First-principles data

PBE run on CrSe2, sheet finished: electronic density of states near the Fermi level (within about 0.2 eV) = 0.782 states/eV per atom, spin polarization ratio near the Fermi energy = 85.22 %, average two-dimensional elastic modulus E2D = 49.88 N/m, highest spin magnetic moment among all atomic sites = 2.350 Bohr magnetons
MS2 run on RuMoSiGe (space group Pmm2) finished: electronic density of states near the Fermi level (within about 0.4 eV) = 0.675 states/eV per atom
PBE+D3 run on AlInAsSb (space group P3m1) finished: ΔHf = -0.22 eV per atom
HSE06 run on Cs4Au6S5 (space group P31m) finished: theoretical Eg = 3.20 eV
LDA run on NbHfCN (space group P4/mmm), +1.5% biaxial strain in the (001) plane finished: electronic density of states near the Fermi level (within about 0.2 eV) = 0.353 states/eV per atom, mean magnitude of the group velocity on the Fermi surface = 8.001 10⁵ m/s
LDA run on Ti4CN3 (space group Pmmm), -1% biaxial strain in the (010) plane finished: volume per atom = 9.1 A^3/atom
GFN1-xTB (tight binding) run on Ga5PAs4 (space group I-4m2) finished: incompressibility = 58 GPa
PBEsol run on dialuminum trisulfide (Al2S3) (space group Cc) finished: volume per atom = 21.3 A^3/atom
PET-OMat-S (machine-learned potential) run on MnSnTa2O8 (space group C2/m) finished: incompressibility = 57 GPa
PBEsol run on ZnNa2Br4 (space group Pnma), -0.8% biaxial strain in the (001) plane finished: unit-cell edge length a = 14.31 Å, unit-cell edge length b = 8.457 Å, c lattice constant = 6.740 Å, mass per unit volume = 3.510 g cm⁻³, average nearest-neighbor distance = 2.548 Å, shortest Na–X distance (X in the first shell) = 2.904 Å; vs expt.: ZnNa2Br4 (Pnma): a = 14.463, b = 8.53, c = 6.766 Å (diffraction, on the paper's own axes)
TASK run on BiRbK2Br6 (space group Fm-3m) finished: theoretical Eg = 4.74 eV
PBEsol run on Ti2SrPbO6 (space group Fm-3m) (remark: doubtful) finished: direction-averaged hole mass mh (harmonic mean) = 1.354 m_e
LDA run on Co2BaCN (space group Fmmm), +1.5% biaxial strain in the (001) plane finished: electronic density of states near the Fermi level (within about 0.2 eV) = 0.560 states/eV per atom
revPBE run on AuCu2 (space group P-3m1) finished: lowest ω_opt(Γ) (< 0 if imaginary) = 60.65 cm^-1
GLLB-SC run on MgKCsSe2 (space group P-4m2), at 1.5 GPa (remark: doubtful) finished: direction-averaged hole mass mh (harmonic mean) = 1.525 m_e
PBEsol run on W4Ti3 (space group Fmmm) finished: electronic density of states near the Fermi level (within about 0.2 eV) = 1.210 states/eV per atom